Simulation summary

At the HSE06 hybrid DFT level, orthorhombic Rh5Ti [Cmmm] (at 10 GPa) shows a mean atomic volume of 13.2 Å³/atom. At the r2SCAN meta-GGA level, monoclinic CaI4Tl2 [C2/m] (at 2 GPa) shows a mean atomic volume of 37.2 Å³/atom. According to HISS, In2Al2NP3 [Amm2] (-1.5% biaxial strain in the (001) plane) has a mean atomic volume of 19.4 Å³/atom. At the PET-OMat-S (machine-learned potential) level, tetragonal Cu2MgS4Si [I-42m] (biaxial ε_∥ = +2.25%, (001) plane) shows a mean atomic volume of 19.2 Å³/atom. In experiments on unstrained Cu2MgS4Si (Pmn21), the volume is 18.83 Å³/atom (293 K, diffraction).